Simulation summary

boron nitride (Fmm2) (2 GPa) was studied in r2SCAN+rVV10, where its lattice parameter along the a axis equals 2.501 Å, its cell length b equals 6.280 Å, its c-axis lattice parameter equals 4.320 Å, its density equals 2.430 g/cm³, its ⟨d_NN⟩ equals 1.441 Å and its shortest center-to-vertex distance in the N coordination polyhedron equals 1.441 Å. In the lab, BN (phase not stated) at ambient pressure shows a density of 2.27 g/cm³ (theoretical density). Within HSE06, copper zinc tin sulfide (I-4) is found to have a lattice parameter along the a axis of 5.453 Å, a c-axis lattice parameter of 10.87 Å, a density of 4.513 g/cm³, a ⟨d_NN⟩ of 2.345 Å, a shortest center-to-vertex distance in the Cu coordination polyhedron of 2.330 Å and a maximum first-shell Cu–neighbour separation r_max of 2.337 Å. When it is measured, a = 5.436, c = 10.835 Å (powder XRD) and the density is 4.49 g/cm³ (tetragonal). Within r2SCAN, In3AlPAs3 (Pmm2) (2 GPa) is found to have a lattice parameter along the a axis of 4.153 Å, a cell length b of 4.167 Å, a c-axis lattice parameter of 11.79 Å, a density of 5.104 g/cm³ and a ⟨d_NN⟩ of 2.527 Å. Within r2SCAN, the indium gallium phosphide InGa2P3 (Cmc21) (biaxial ε_∥ = +1.2%, (100) plane) is found to have a lattice parameter along the a axis of 3.913 Å, a cell length b of 20.81 Å, a c-axis lattice parameter of 6.586 Å, a density of 4.300 g/cm³, a ⟨d_NN⟩ of 2.404 Å and a shortest center-to-vertex distance in the P coordination polyhedron of 2.371 Å.